Simulation summary

Within DFT (r2SCAN), Mg₃NBi in Pm3̄m (external pressure of 20 GPa) is found to have a unit-cell parameter a of 4.144 angstrom, a crystallographic density Dx of 6.906 g cm⁻³, a mean nearest-neighbour distance of 2.243 angstrom, a shortest Bi–X distance (X in the first shell) of 2.930 angstrom, a longest Bi bond length in the first coordination shell of 2.930 angstrom and a volume change of -15.76 %.
PbRh₂Fe in I4/mmm was studied in DFT (r2SCAN), where its unit-cell parameter a equals 4.177 angstrom, its c lattice constant equals 7.178 angstrom, its crystallographic density Dx equals 12.43 g cm⁻³, its mean nearest-neighbour distance equals 2.753 angstrom and its average distance d_avg from Pb to the 12 nearest atoms equals 2.820 angstrom.
In₃Rh₂La in P6/mmm was studied in DFT (r2SCAN), where its unit-cell parameter a equals 5.902 angstrom, its c lattice constant equals 4.306 angstrom, its crystallographic density Dx equals 8.810 g cm⁻³, its mean nearest-neighbour distance equals 2.856 angstrom and its average distance d_avg from In to the 8 nearest atoms equals 2.848 angstrom.
Within r²SCAN+D3(BJ), GeAsSe in Pnna (ε_[010] = +1.5%, uniaxial) is found to have a unit-cell parameter a of 5.042 angstrom, a lattice constant b of 10.34 angstrom, a c lattice constant of 11.90 angstrom, a crystallographic density Dx of 4.853 g cm⁻³, a mean nearest-neighbour distance of 2.395 angstrom and a shortest As–X distance (X in the first shell) of 2.461 angstrom. Experiment gives GeAsSe (Pnna) a = 5.062, b = 10.117, c = 11.687 Å (diffraction, on the paper's own axes). Experiment gives unstrained GeAsSe (Pnna) a density of 5.03 g/cm³ (X-ray density, X-ray diffraction).
cubic CdO₂ in Pa3̄ was studied in DFT (r2SCAN), where its unit-cell parameter a equals 5.313 angstrom, its crystallographic density Dx equals 6.395 g cm⁻³, its mean nearest-neighbour distance equals 1.760 angstrom, its shortest Cd–X distance (X in the first shell) equals 2.309 angstrom and its longest Cd bond length in the first coordination shell equals 2.309 angstrom. In the lab, it shows a = 5.313 Å (cubic).
C11b PdZr₂ was studied in DFT (r2SCAN), where its unit-cell parameter a equals 3.338 angstrom, its c lattice constant equals 10.78 angstrom, its crystallographic density Dx equals 7.990 g cm⁻³, its mean nearest-neighbour distance equals 2.901 angstrom, its shortest Zr–X distance (X in the first shell) equals 2.901 angstrom and its longest Zr bond length in the first coordination shell equals 3.702 angstrom. As measured, PdZr2 (I4/mmm) has a = 3.299, c = 10.88 Å (C11b). As measured, PdZr2 (amorphous) has a density of 7.85 g/cm³ (melt-spun metallic glass, nominal composition).
Within DFT (r2SCAN), ordered Mg₀.₈Zn₀.₂O in I4/m is found to have a unit-cell parameter a of 6.663 angstrom, a c lattice constant of 4.208 angstrom, a crystallographic density Dx of 4.313 g cm⁻³, a mean nearest-neighbour distance of 2.088 angstrom, a shortest Zn–X distance (X in the first shell) of 2.104 angstrom and a longest Zn bond length in the first coordination shell of 2.141 angstrom.
ordered Hf₀.₅Ti₀.₅Ge₀.₅Si₁.₅ in C2 was studied in DFT (r2SCAN), where its unit-cell parameter a equals 4.969 angstrom, its lattice constant b equals 8.536 angstrom, its c lattice constant equals 5.033 angstrom, its crystallographic density Dx equals 6.853 g cm⁻³, its mean nearest-neighbour distance equals 2.600 angstrom and its β angle of the conventional unit cell equals 119.5 degrees.
Within DFT (r2SCAN), InBPSb in R3m (-0.5% uniaxial strain along [0001]) is found to have a unit-cell parameter a of 3.933 angstrom, a c lattice constant of 19.57 angstrom, a crystallographic density Dx of 5.288 g cm⁻³, a mean nearest-neighbour distance of 2.196 angstrom, a shortest Sb–X distance (X in the first shell) of 2.389 angstrom and a longest Sb bond length in the first coordination shell of 2.389 angstrom.
Within DFT (r2SCAN), AlPtCoTi in F222 is found to have a unit-cell parameter a of 5.556 angstrom, a lattice constant b of 5.558 angstrom, a c lattice constant of 7.026 angstrom, a crystallographic density Dx of 10.07 g cm⁻³, a mean nearest-neighbour distance of 2.635 angstrom and an average distance d_avg from Co to the 12 nearest atoms of 2.683 angstrom.
Within DFT (r2SCAN), tetragonal Pt₂Si is found to have a unit-cell parameter a of 3.944 angstrom, a c lattice constant of 5.957 angstrom, a crystallographic density Dx of 14.99 g cm⁻³ and a mean nearest-neighbour distance of 2.471 angstrom. Measurements on Pt2Si (I4/mmm) find a = 3.948, c = 5.963 Å (diffraction) and a density of 16.268 g/cm³ (X-ray).
Ga₂B₄As₃Sb₃ in P3m1 was studied in DFT (r2SCAN), where its unit-cell parameter a equals 3.754 angstrom, its c lattice constant equals 18.55 angstrom, its crystallographic density Dx equals 5.667 g cm⁻³ and its mean nearest-neighbour distance equals 2.231 angstrom.